Computed values

ullmannite-type IrBiS, -3.6% uniaxial deformation along [001], cell otherwise fixed by AM05 → computed lowest direct band-gap energy E_dir 1.101 eV
C4H9N7 (P21/m, no. 11) by HSEsol → computed lowest direct band-gap energy E_dir 6.584 eV
chalcopyrite CuGaS2, under uniaxial strain of +1.5% in the [100] direction by LDA → computed lowest direct band-gap energy E_dir 0.986 eV; vs lab value: unstrained CuGaS2 (chalcopyrite, I-42d): band gap 2.4 eV
Ga2AlAs3 (Cmc21), Cmc21 order with 56% unlike pairs by HSE06 → computed lowest direct band-gap energy E_dir 1.697 eV, E_rel (reference: Cmc21 ordering, 33% unlike pairs) 1.039 meV atom⁻¹
Mg3Zn2S2Te3 (Imm2) by HSE06 → computed lowest direct band-gap energy E_dir 2.428 eV
ScOF (Pmmn, no. 59) by rev-vdW-DF2 → computed lowest direct band-gap energy E_dir 4.548 eV
In2Al5P5Sb2 (R3m, no. 160), under uniaxial strain of +1.5% in the [11-20] direction by PBEsol (remark: doubtful: the gap is so narrow that the bands may be crossed or inverted) → computed lowest direct band-gap energy E_dir 0.273 eV
Sn2SeTe, ultrathin sheet by HSE06 → computed lowest direct band-gap energy E_dir 0.738 eV
LiCdBr3 (C2/m, no. 12) by ωB97X → computed lowest direct band-gap energy E_dir 8.681 eV
Rb2Cd2AsBi (P4mm, no. 99) by TPSSh → computed lowest direct band-gap energy E_dir 0.404 eV
Ga3AlSb4 (Cm) by r2SCAN → computed lowest direct band-gap energy E_dir 0.441 eV
Pb2AlNbO6 (Fm-3m, no. 225) by DSH → computed lowest direct band-gap energy E_dir 4.843 eV
Hg2SO4 (P2/c, no. 13), under uniaxial strain of -0.8% in the [010] direction by HSE06@PBE → computed lowest direct band-gap energy E_dir 4.072 eV
Sr2UCdO6 (Fm-3m, no. 225) by PBE0-1/3 → computed lowest direct band-gap energy E_dir 5.405 eV
rhombohedral BiAlO3 (R3c, no. 161), under uniaxial strain of +2.4% in the [11-20] direction by HSE06 → computed lowest direct band-gap energy E_dir 4.018 eV, hole effective mass mh* harmonically averaged over directions 1.362 m_e, strain energy per atom 3.685 meV atom⁻¹, tension-positive uniaxial stress 4.584 GPa
BeHg4Se5 (I-4, no. 82), biaxially strained by -1.6% in the (100) plane by HSE06 → computed lowest direct band-gap energy E_dir 0.574 eV
Mg5SSeTe3 (R3m, no. 160) by SCAN+rVV10 → computed lowest direct band-gap energy E_dir 2.185 eV
CdN6 (P21/c, no. 14) by HSE06+D3(BJ) → computed lowest direct band-gap energy E_dir 4.199 eV
Li2SnGeSe4 (Cm, no. 8) by r2SCAN → computed lowest direct band-gap energy E_dir 1.895 eV
Sn4GeTe5 (I4/mmm, no. 139), under uniaxial strain of +3% in the [001] direction by SCAN (remark: doubtful: the gap is so narrow that the bands may be crossed or inverted) → computed lowest direct band-gap energy E_dir 0.096 eV
La3TaS7 (Cmcm, no. 63) by M06-2X → computed lowest direct band-gap energy E_dir 4.476 eV
stannite-type Cu2HgSnTe4, ε_biax = +3% in the (100) plane, all other strains zero by HSE06 → computed lowest direct band-gap energy E_dir 0.162 eV
Kr (P63/mmc, no. 194), +2% uniaxial deformation along [1-100], cell otherwise fixed by HSE06+D3 → computed lowest direct band-gap energy E_dir 8.632 eV, hole effective mass mh* harmonically averaged over directions 3.247 m_e; vs lab value: unstrained Kr (Fm-3m): band gap 11.6 eV (exciton series limit in absorption and reflection)
Mg2HgZnS4 (Cm, no. 8), biaxially strained by +1.5% in the (010) plane by r2SCAN → computed lowest direct band-gap energy E_dir 1.640 eV